Computed values

Mn2AlB2 MAB phase [Cmmm] | r²SCAN | density of states within about 0.4 eV of the Fermi energy 0.390 states/eV per atom | DOS spin polarization near E_F 44.71 % | maximum local spin moment 0.533 Bohr magnetons; vs lab value: ordered moment = 0.71 μB (for Mn, at 1.6 K, by neutron diffraction)
ZnSiO3 [Amm2], on the lattice of ZnGeO3 | HSE06 | calculated band gap 4.5 eV
YNiGe2 [R-3m] | r²SCAN | bulk resistivity at room temperature 16 uOhm cm
RbBaSrO6Br [R3m, No. 160] | PBEsol | compression modulus 54 GPa
Sn2SSeTe2 [P3m1], -2% biaxial strain in the (0001) plane | LDA (VWN) | density of states within about 0.2 eV of the Fermi energy 0.364 states/eV per atom
SiGe5 [Imm2, No. 44] | HSE06 | calculated band gap 1.0 eV
SnTaNbO6 [Cm], +0.5% biaxial strain in the (001) plane | Hartree-Fock (remark: doubtful: it relaxed to a cell whose proportions differ from the given one's by over 8%) | strain-induced change in total energy 0.541 meV/atom | average of the two in-plane principal stresses (tension taken as positive) 1.028 GPa
WPt3 [Pm-3m, No. 221], cell parameters taken from WNi3 | MACE-MPA-0 (machine-learned potential) (remark: without LO-TO splitting) | highest optical phonon frequency at Γ 289 cm-1
RbCsAg3AuAs2 [Cm, No. 8] | HSE06 (remark: without LO-TO splitting) | highest optical phonon frequency at Γ 289 cm-1
SbSO [I4/mmm, No. 139] | LDA (remark: doubtful: it includes the strain energy of another functional's geometry) | formation energy from the elements -0.9 eV per atom
Sr3SbBr3 [Pm-3m, No. 221] | HISS | CBM effective mass 0.40 m_e
Mg2Cd3S5 [R-3m, No. 166], biaxially strained by +2% in the (10-10) plane | PBEsol | strain-induced change in total energy 6.767 meV/atom | average of the two in-plane principal stresses (tension taken as positive) 2.802 GPa